Mn₂P₂S₃Se₃ [Cm], -1% equibiaxial strain in (001)
functional: DFT-LDA
volume per atom: 20.0 A^3/atom

Zr₃GeO₈ [Amm2]
functional: DFT (PBEsol)
volume per atom: 10.9 A^3/atom
lab value: Zr3GeO8 (I-42m): volume 10.91 Å³/atom (diffraction)

Li2MnCo3O8 [R3m]
functional: PET-OMat-S (machine-learned potential)
volume per atom: 9.8 A^3/atom

AlGaSc₂N₄ [P4/mmm]
functional: DFT (PBE)
volume per atom: 10.5 A^3/atom

NiCdCl₄ [C2/m], +2.4% uniaxial deformation along [010]
functional: DFT-LDA
volume per atom: 20.3 A^3/atom

Bi₂In₃Ag₃ [Pm], at a pressure of 1.5 GPa
functional: DFT (PBEsol)
volume per atom: 23.1 A^3/atom

SnCSi [P3m1]
functional: PET-OMAD-S (machine-learned potential)
volume per atom: 17.9 A^3/atom

HfSi₅N₈ [Pm], +2.4% equibiaxial strain in (001)
functional: GFN1-xTB (tight binding)
volume per atom: 12.3 A^3/atom

WAsBr [P-6m2]
functional: rev-vdW-DF2
volume per atom: 19.8 A^3/atom

LiSe₂O₂Cl [Imm2]
functional: PBEsol+D3
volume per atom: 20.7 A^3/atom

Co₈MoNb₂Ta [R3m], +1% equibiaxial strain in (0001)
functional: MACE-MPA-0 (machine-learned potential)
volume per atom: 12.8 A^3/atom

Ag₄Te₃ [R3̄m]
functional: PET-OMat-S (machine-learned potential)
volume per atom: 25.0 A^3/atom

tetragonal BaFe2As2 [I4/mmm], -1.6% uniaxial strain along [001]
functional: PET-OMat-S (machine-learned potential)
volume per atom: 20.0 A^3/atom
lab value: unstrained BaFe2As2 (I4/mmm): volume 20.43 Å³/atom (293 K, diffraction)

AlGa₅Sb₆ [C222], -3% equibiaxial strain in (001)
functional: PET-MAD-S 1.6 (machine-learned potential)
volume per atom: 28.1 A^3/atom

rock-salt CaS
functional: r2SCAN meta-GGA
volume per atom: 23.2 A^3/atom
lab value: volume 23.03 Å³/atom (diffraction)

MnS [P6₃/mmc]
functional: DFT (PBE)
volume per atom: 16.1 A^3/atom
lab value: MnS (F-43m): volume 21.95 Å³/atom (diffraction)

B1 TiC, +2% uniaxial deformation along [001]
functional: DFT (PBE)
volume per atom: 10.3 A^3/atom
lab value: unstrained TiC (Fm-3m): volume 10.13 Å³/atom (diffraction)

rutile IrO₂, -0.75% equibiaxial strain in (001)
functional: DFT (PBEsol)
volume per atom: 10.5 A^3/atom
lab value: unstrained IrO2 (P42/mnm): volume 10.68 Å³/atom (diffraction)

MoWO₆ [P4mm]
functional: MACE-MPA-0 (machine-learned potential)
volume per atom: 14.6 A^3/atom

Sr2HfTaO6 [C2/m]
functional: MACE-MPA-0 (machine-learned potential)
volume per atom: 13.6 A^3/atom

ZnMg₃O₄ [R3̄m], -0.5% uniaxial deformation along [0001]
functional: SevenNet-0 (machine-learned potential)
volume per atom: 9.8 A^3/atom

VZn₂Ge₂ [Imm2]
functional: RPBE
remark: doubtful
volume per atom: 18.8 A^3/atom

B4N3P [Pmm2]
functional: GFN1-xTB (tight binding)
volume per atom: 10.1 A^3/atom

Cd₅S₂SeTe₂ [R3m]
functional: MACE-MPA-0 (machine-learned potential)
volume per atom: 31.2 A^3/atom